Q: What does SevenNet-l3i5 (machine-learned potential) give for Ir3Ca5S9O3 (P-62m, No. 189)?
A: The volume is 20.2 Å³ per atom.

Task: estimate the SevenNet-0 (machine-learned potential) result for WSi2C3 (Imm2, No. 44).
Answer: volume 11.0 Å³ per atom

Q: What does LAK give for AuRhBa2N (P4/mmm, No. 123)?
A: The volume is 26.5 Å³ per atom.

Q: What does DFT-PBEsol give for YSrO2I (I4mm, No. 107)?
A: The volume is 21.9 Å³ per atom.

Task: estimate the DFT-r2SCAN result for YSrO (C2/m, No. 12).
Answer: volume 33.0 Å³ per atom

Q: What does PET-OMat-S (machine-learned potential) give for In2PdZr (P4/mmm, No. 123)?
A: The volume is 20.1 Å³ per atom.

Task: estimate the PET-OMat-S (machine-learned potential) result for Au2CuNi8 (C2/m, No. 12).
Answer: volume 12.2 Å³ per atom

Task: estimate the DFT-r2SCAN result for Ag3KTe2 (C2/m, No. 12).
Answer: volume 28.0 Å³ per atom
As measured, Ag3KTe2 (C2/m) has a volume of 27.66 Å³/atom (diffraction).

Task: estimate the DFT-PBEsol result for Bi3In2Ca2 (C2/m, No. 12).
Answer: volume 32.1 Å³ per atom

Q: What does MACE-MPA-0 (machine-learned potential) give for AlZn3Ca2 (Cm, No. 8)?
A: The volume is 21.6 Å³ per atom.

Q: What does BLYP give for Li3PTe4 (Pmn21)?
A: The volume is 32.8 Å³ per atom.

Q: What does DFT-r2SCAN give for RuV2 (P-3m1, No. 164)?
A: The volume is 13.2 Å³ per atom.

Task: estimate the DFT-r2SCAN result for NbVO4 (C2/m, No. 12).
Answer: volume 12.7 Å³ per atom

Q: What does SevenNet-0+D3(BJ) (machine-learned potential) give for Mo2VTaO11 (R3m, No. 160)?
A: The volume is 15.0 Å³ per atom.

Task: estimate the DFT-PBEsol result for HfCa6O8 (Fm-3m, No. 225).
Answer: volume 14.2 Å³ per atom

Q: What does DFT-r2SCAN give for Ta2Sr5Sb2O15 (P3m1, No. 156)?
A: The volume is 13.4 Å³ per atom.